Computed values

## B20 manganese silicide, ε_[111] = +0.8%, uniaxial
DFT-LDA results
unit cell dimension a: 4.442 Å
ρ_calc: 6.294 g/cm^3
avg. NN distance rNN: 2.247 Å
shortest Mn–neighbor distance in the first coordination shell: 2.243 Å
longest Mn bond length in the first coordination shell: 2.740 Å
average lateral strain: -0.164 %
lab value: unstrained MnSi (P213): a = 4.556 Å (diffraction); unstrained MnSi (cubic, P213): density 5.9 g/cm³

## pyrite-type magnesium ditelluride (Pa-3), +3% (111) biaxial strain
GGA-PBEsol results
unit cell dimension a: 7.089 Å
ρ_calc: 5.220 g/cm^3
avg. NN distance rNN: 2.838 Å
shortest Mg–neighbor distance in the first coordination shell: 2.950 Å
longest Mg bond length in the first coordination shell: 3.002 Å
strain perpendicular to the (111) plane: -2.244 %
lab value: unstrained MgTe2 (Pa-3): a = 7.025 Å (diffraction)

## CdZnIn4O8 (F-43m)
GGA-PBEsol results
unit cell dimension a: 9.078 Å
ρ_calc: 6.793 g/cm^3
avg. NN distance rNN: 2.128 Å

## InAl2BN4 (Cm)
GGA-PBEsol results
unit cell dimension a: 11.07 Å
length of lattice vector b: 3.077 Å
cell parameter along the c axis: 5.428 Å
ρ_calc: 4.734 g/cm^3
avg. NN distance rNN: 1.762 Å
angle β between the conventional lattice vectors a and c: 116.7 °

## pyrochlore Lu2Zr2O7 (Fd-3m)
GGA-PBEsol results
unit cell dimension a: 10.35 Å
ρ_calc: 7.726 g/cm^3
avg. NN distance rNN: 2.116 Å

## Mg6Sb3As (R-3m), at 4 GPa
r²SCAN results
unit cell dimension a: 8.820 Å
cell parameter along the c axis: 11.33 Å
ρ_calc: 3.825 g/cm^3
avg. NN distance rNN: 2.664 Å
shortest As–neighbor distance in the first coordination shell: 2.621 Å
longest As bond length in the first coordination shell: 2.621 Å

## AuCuSn2 (Imm2), ε_[010] = -1.5%, uniaxial
GGA-PBEsol results
unit cell dimension a: 4.292 Å
length of lattice vector b: 10.34 Å
cell parameter along the c axis: 7.327 Å
ρ_calc: 10.18 g/cm^3
avg. NN distance rNN: 2.619 Å
shortest Cu–neighbor distance in the first coordination shell: 2.429 Å

## Ga3AlAs4 (P3m1), +0.5% (0001) biaxial strain
GGA-PBEsol results
unit cell dimension a: 4.031 Å
cell parameter along the c axis: 26.35 Å
ρ_calc: 4.798 g/cm^3
avg. NN distance rNN: 2.468 Å
shortest Al–neighbor distance in the first coordination shell: 2.464 Å
longest Al bond length in the first coordination shell: 2.470 Å

## Sr4AgCuO8 (C2/m), -1.5% (001) biaxial strain
GGA-PBE results
unit cell dimension a: 12.85 Å
length of lattice vector b: 3.963 Å
cell parameter along the c axis: 8.056 Å
ρ_calc: 5.507 g/cm^3
avg. NN distance rNN: 2.102 Å
shortest O–neighbor distance in the first coordination shell: 1.939 Å

## chromium phosphorus tetrasulfide (C2/m)
rVV10 results
unit cell dimension a: 10.98 Å
length of lattice vector b: 7.334 Å
cell parameter along the c axis: 6.119 Å
ρ_calc: 2.847 g/cm^3
avg. NN distance rNN: 2.131 Å
angle β between the conventional lattice vectors a and c: 92.11 °
lab value: a = 10.857, b = 7.248, c = 6.142 Å (powder X-ray diffraction, on the paper's own axes); CrPS4 (C2): density 2.88 g/cm³ (directly measured density)

## beta-gallia (C2/m), +0.75% (010) biaxial strain
GGA-PBEsol results
unit cell dimension a: 12.37 Å
length of lattice vector b: 3.037 Å
cell parameter along the c axis: 5.857 Å
ρ_calc: 5.822 g/cm^3
avg. NN distance rNN: 1.874 Å
shortest Ga–neighbor distance in the first coordination shell: 1.844 Å
lab value: Ga2O3 (beta (monoclinic), C2/m): a = 12.2 Å (300 K, on the paper's own axes); unstrained Ga2O3 (beta, C2/m): density 5.88 g/cm³

## PbSi5Ge6 (P3m1)
r²SCAN results
unit cell dimension a: 3.973 Å
cell parameter along the c axis: 19.96 Å
ρ_calc: 4.768 g/cm^3
avg. NN distance rNN: 2.430 Å
shortest Si–neighbor distance in the first coordination shell: 2.382 Å
longest Si bond length in the first coordination shell: 2.426 Å

## B2NP (P-3m1), at 3 gigapascals
rVV10 results
unit cell dimension a: 2.624 Å
cell parameter along the c axis: 13.92 Å
ρ_calc: 2.665 g/cm^3
avg. NN distance rNN: 1.659 Å
shortest N–neighbor distance in the first coordination shell: 1.515 Å
longest N bond length in the first coordination shell: 1.515 Å

## ZrTiN2 (R-3m)
DFT-LDA results
unit cell dimension a: 3.088 Å
cell parameter along the c axis: 15.08 Å
ρ_calc: 6.685 g/cm^3
avg. NN distance rNN: 2.156 Å
shortest Ti–neighbor distance in the first coordination shell: 2.130 Å
longest Ti bond length in the first coordination shell: 2.130 Å

## rock-salt BaSe (Fm-3m)
GGA-PBEsol results
unit cell dimension a: 6.548 Å
ρ_calc: 5.116 g/cm^3
avg. NN distance rNN: 3.274 Å
shortest Ba–neighbor distance in the first coordination shell: 3.274 Å
longest Ba bond length in the first coordination shell: 3.274 Å
lab value: a = 6.59 Å (rock salt), density 5.02 g/cm³ (cubic, 298 K)

## ZrNb2N3 (P-3m1), at 2 gigapascals
GGA-PBEsol results
unit cell dimension a: 3.131 Å
cell parameter along the c axis: 7.645 Å
ρ_calc: 8.165 g/cm^3
avg. NN distance rNN: 2.203 Å
shortest Nb–neighbor distance in the first coordination shell: 2.194 Å
longest Nb bond length in the first coordination shell: 2.195 Å